Computed values

Q: What does PBEsol give for the (100) surface of K3NiO2 (P42/mnm) (9.0 Å film)?
A: The work function φ is 2.01 eV.

Q: What does MACE-MPA-0 (machine-learned potential) give for Y3WHf3N8 (R-3m)?
A: The stiffness matrix element C44 is 121.7 GPa, the maximum zone-centre vibrational frequency of the computational cell is 553.7 cm⁻¹, the VRH Poisson's ratio is 0.246, the longitudinal sound velocity v_l (polycrystalline) is 6.248 km/s, the transverse wave speed c_T in a polycrystalline solid is 3.626 km/s and the Debye temperature Θ_D from the average sound velocity is 507.0 K.

Task: estimate the LDA (VWN) result for Cu substituting for Pt in Pt2Sn3 (P63/mmc) (25% Cu).
Answer: D(E) averaged from about 0.4 eV below to about 0.4 eV above E_F 0.342 states/eV per atom

Q: What does r2SCAN give for a neutral vacant germanium site (site 1 of 3) in Sn3Ge3Si8 (R3m) (42-atom simulation cell)?
A: The mean outward relaxation of the nearest neighbours around the defect is -0.168 Å and the maximum atomic displacement in the host lattice is 0.363 Å.

Task: estimate the PBEsol result for MgTiAu4 (110) (P4/mmm) (film 4.8 angstroms in thickness).
Answer: D(E) averaged from about 0.2 eV below to about 0.2 eV above E_F 0.883 states/eV per atom

Task: estimate the optPBE-vdW result for Sb2NiCS2 (Cm).
Answer: D(E) averaged from about 0.4 eV below to about 0.4 eV above E_F 0.528 states/eV per atom

Task: estimate the HSE06 result for MgPd2Ag (P4/mmm).
Answer: D(E) averaged from about 0.4 eV below to about 0.4 eV above E_F 0.225 states/eV per atom

Task: estimate the HSE06 result for a lead-for-gallium substitution (next to 1 As, 2 P and 1 Sb) in Ga3PAsSb (Pmn21) (1 out of 12).
Answer: theoretical occupied-unoccupied gap 0.000 eV

Q: What does PET-OMat-S (machine-learned potential) give for BaMg (P4/mmm)?
A: The cell volume per atom is 41.9 Å^3/atom.

Task: estimate the r2SCAN result for the (100) surface of SrO2 (Cmcm) (10.3 Å film).
Answer: surface formation energy 0.44 J/m^2

Q: What does r2SCAN give for an aluminum-for-copper substitution in stannite-type Cu2HgSnS4 (1 out of 8)?
A: The theoretical max. energy gap near E_F is 0.297 eV and the theoretical occupied-unoccupied gap is 0.000 eV.
When undoped Cu2HgSnS4 (I-42m) is measured, the band gap is 0.83 eV (powder, UV/Vis/NIR diffuse reflectance).

Q: What does vdW-DF3-opt2 give for MgPd2Cu (110) (Fm-3m) (film 10.7 angstroms in thickness)?
A: The work function φ is 4.57 eV.

Q: What does r2SCAN+rVV10 give for the neutral silicon self-interstitial in MgRuSi4 (Fmmm) (24-atom supercell, elemental reference states) (remark: doubtful: the cell, or its vacuum, may be too small for this result)?
A: The E_form is 2.20 eV.

Task: estimate the PBEsol result for a neutral Cu vacancy in Cu2Ni3Ge2 (R-3m) (28-atom cell, from the pure elements).
Answer: E_form 0.83 eV

Task: estimate the LDA result for the (010) surface of SrSiO3 (Pna21) (16.9 Å film) (remark: doubtful: it includes the strain energy of another functional's geometry).
Answer: surface formation energy 0.75 J/m^2

Q: What does HSE12s give for TiTaW (11-20) (P3m1) (film 11.3 angstroms in thickness)?
A: The work function φ is 4.80 eV.